First-principles data

W4S5Se3 in Cm, no. 8, +1% uniaxial strain along [001] / PBE+D3(BJ) / calculated smallest direct gap 1.151 eV
WP in P6_3mc, no. 186 / PET-OMat-S (machine-learned potential) / volume 16 Å³ per atom [experiment: WP (Pnma): volume = 14.39 Å³/atom (diffraction)]